PBEsol gives hexagonal sodium antimonide an atomic volume of 29 Å^3/atom. Experimentally, Na3Sb (P63/mmc) has a volume of 29.48 Å³/atom (diffraction).

B3LYP gives Magnéli phase V₅O₉ an atomic volume of 10 Å^3/atom. In the lab, V5O9 (P-1) shows a volume of 10.09 Å³/atom (diffraction).